First-principles data

TaNbW<sub>2</sub>Se<sub>6</sub>S<sub>2</sub> (Pm)
functional: r²SCAN+D3(BJ)
density of states within about 0.4 eV of the Fermi energy: 0.321 states/eV per atom
formation energy referenced to the Pmm2 phases of TaNbW<sub>2</sub>Se<sub>8</sub> and TaNbW<sub>2</sub>S<sub>8</sub>: 1.297 meV per atom

Ga<sub>6</sub>P<sub>3</sub>Sb<sub>2</sub>As (C2)
functional: PET-OMAD-S (machine-learned potential)
bulk modulus K: 64 GPa

YI<sub>3</sub> (R-3)
functional: PBE+D3(BJ)
ΔE<sub>f</sub>: -1.76 eV per atom
experiment: formation enthalpy -598 kJ/mol (298 K)

Ti<sub>2</sub>CuAl (Pmmm), (110)-oriented surface, 4.7 Å film
functional: GGA-PBE
average nearest-neighbor distance: 2.597 Å
geometric slab thickness excluding atomic radii: 3.306 Å
shortest interatomic distance d<sub>min</sub>: 2.537 Å

Cd₄SSeTe₂(010) slab (Cm), film 8.8 angstroms in thickness
functional: GGA-PBEsol
theoretical electronic band gap: 1.38 eV

Cd<sub>5</sub>S<sub>3</sub>Se<sub>2</sub> (I-4m2)
functional: GGA-PBEsol
atomic volume: 26.1 Å3/atom

tetragonal Pt<sub>2</sub>Si, (100)-oriented surface, 7.9 Å film
functional: GGA-PBEsol
γ<sub>surf</sub>: 1.85 J/m²

SnSiGe2 (P63mc), under +0.8% of biaxial strain in the (0001) plane (on the ordered crystal's own axes)
functional: GGA-PBEsol
a: 4.156 Å
c lattice constant: 13.50 Å

Ge<sub>2</sub>BiSbTe<sub>5</sub> (Cm)
functional: HSE06@PBE
theoretical electronic band gap: 0.48 eV

ScInN<sub>2</sub> (P4/nmm), neutral N-site vacancy (V<sub>N</sub>) (next to 1 In and 5 Sc), 32-atom cell
functional: GGA-PBEsol
avg. 1NN radial relaxation around the defect (+ outward, − inward): 0.043 Å
largest displacement of a host atom: 0.282 Å

In2PBr (Pmn21)
functional: PBE+D3(BJ)
a: 3.855 Å
unit-cell parameter b: 11.22 Å
c lattice constant: 5.472 Å

CuCrS<sub>2</sub> (R3m)
functional: PET-OMat-S (machine-learned potential)
atomic volume: 16.4 Å3/atom
experiment: volume 16.35 Å³/atom (300 K, diffraction)